Simulation summary

- TiCuRu2 in R3m: DFT-PBEsol crystal density 9.550 g/cm3, mean nearest-neighbour distance 2.632 Å, lattice parameter a 2.676 Å, unit-cell edge length c 26.38 Å, average nearest-neighbor distance at the 12-coordinate Ru site 2.668 Å
- NbW6 in Fmmm, orthorhombic, [100] axis strained uniaxially by -2%: DFT-PBEsol volume 15.8 Å³ per atom
- rutile SnO2 in P42/mnm, -3% biaxial strain in the (001) plane: PET-OMat-S (machine-learned potential) volume 12.2 Å³ per atom [lab value: unstrained SnO2 (P42/mnm): volume 11.91 Å³/atom (diffraction)]
- Ga3Al2N2As3 in R3m, rhombohedral: MACE-MPA-0 (machine-learned potential) isotropic shear modulus μ (Hill approximation) 29.73 GPa, E_VRH 79.85 GPa, C11 110.0 GPa, C12 60.10 GPa, C13 64.13 GPa, C33 187.8 GPa
- WMoIrCoCu4 in Amm2, orthorhombic, +1% equibiaxial strain in (001): PET-OMat-S (machine-learned potential) volume 13.3 Å³ per atom
- cubic perovskite RbMgF3 in Pm-3m: HSE06@PBE theoretical energy gap 9.59 eV
- TaNbV2O10 in Pm, monoclinic, +1.12% [010]/[100] shear strain: SevenNet-0 (machine-learned potential) strain energy 0.188 meV/atom, τ_shear 0.422 GPa
- Zn4SSeTe2 in P-42m, tetragonal: DFT-PBEsol softest optical mode frequency at q = 0 (negative if unstable) 62.36 cm^-1
- In2GaAlS6 in Cm, monoclinic: SevenNet-0 (machine-learned potential) B0 54 GPa
- WMoCuAl5 in P4/mmm, +0.8% biaxial strain in the (001) plane: EAM (force field) volume 16.2 Å³ per atom
- CdHgS2 in P-4m2, tetragonal, +2.25% [110]/[001] shear strain: DFT (r2SCAN) strain energy 0.960 meV/atom, τ_shear 0.537 GPa
- GeCrTe3 in R-3, rhombohedral, -1% equibiaxial strain in (0001): DFT (LDA) max. atomic spin moment ms 3.420 μ_B [lab value: unstrained GeCrTe3 (layered van der Waals crystal, ferromagnetic, R-3): ordered moment 3 μB (single crystal, for Cr, 10 K, magnetization)]
- Nb2TiRe in P2/m, monoclinic, -2.4% equibiaxial strain in (001): DFT-PBE near-Fermi-level density of states (DOS, window half-width ≈ 0.2 eV) 1.077 states/eV per atom, strain energy 16.51 meV/atom, mean in-plane stress (negative in compression) -6.111 GPa
- PdPt2NiSi4 in Pm, at 4 GPa: DFT (r2SCAN) lattice parameter a 5.421 Å, lattice parameter b 3.488 Å, unit-cell edge length c 5.905 Å, crystal density 9.929 g/cm3, mean nearest-neighbour distance 2.362 Å, shortest Pt nearest-neighbour distance 2.395 Å
- Ga4AlN5 in R3m, rhombohedral: DFT-PBEsol lattice parameter a 3.163 Å, unit-cell edge length c 38.73 Å, crystal density 5.580 g/cm3, mean nearest-neighbour distance 1.928 Å, shortest Al nearest-neighbour distance 1.889 Å, maximum first-shell bond length around aluminum 1.919 Å
- La3Ru6Fe2C6 in Fmmm: DFT-PBE total magnetic moment per atom 0.00 Bohr magnetons per atom
- ZnFeNiO4 in Imma, orthorhombic: PET-OMat-S (machine-learned potential) volume 10.7 Å³ per atom
- Mo3CrN4 in C2/m, monoclinic, under 10 GPa: DFT (r2SCAN) total magnetic moment per atom 0.00 Bohr magnetons per atom
- MnP-type nickel monosilicide in Pnma, orthorhombic, +2.4% equibiaxial strain in (001): DFT-PBEsol maximum first-shell bond length around nickel 2.711 Å, strain perpendicular to the (001) plane -2.476 %
- PdAu3In in P3m1: DFT-PBE near-Fermi-level density of states (DOS, window half-width ≈ 0.2 eV) 0.357 states/eV per atom
- wurtzite cadmium selenide in P63mc, hexagonal, -1.2% equibiaxial strain in (0001): DFT (r2SCAN) (remark: without LO-TO splitting) top zone-centre optical mode 187 cm^-1
- W3TiSe5Te3 in Pm, monoclinic: DFT (LDA) near-Fermi-level density of states (DOS, window half-width ≈ 0.4 eV) 0.388 states/eV per atom
- MoTa3Co8 in P3m1, trigonal: EAM (force field) B0 186 GPa
- α-cobalt sulfate, under 1.5 GPa: DFT (r2SCAN) softest optical mode frequency at q = 0 (negative if unstable) 95.85 cm^-1
- MgZnO2 in Pmmn, -2% biaxial strain in the (010) plane: DFT-PBEsol theoretical energy gap 2.58 eV [lab value: MgZnO2 (alloy, P63mc): band gap 4.5 eV (film)]
- CaH12O6Br2 in P321, trigonal: AM05 hole eff. mass (directional harmonic avg.) 1.353 m_0
- In3GaTe2Se2 in P3m1, trigonal: DFT (LDA) volume 29.7 Å³ per atom
- Ni3Ag4 in I4/mmm, tetragonal: EAM (force field) softest optical mode frequency at q = 0 (negative if unstable) 57.75 cm^-1
- PdSe2O5 in C2/c, -3% biaxial strain in the (010) plane: HSE06@PBE theoretical energy gap 2.36 eV
- HfSSe, ultrathin sheet: PET-MAD-S 1.6 (machine-learned potential) (remark: without LO-TO splitting) top zone-centre optical mode 303 cm^-1
- Bi2Te3 (bismuth telluride), ultrathin sheet: DFT-PBEsol formation energy -0.18 eV/atom
- Sr2ZrTiO6 in P4/mmm, tetragonal, under 2 GPa: DFT (r2SCAN) theoretical smallest direct gap 2.568 eV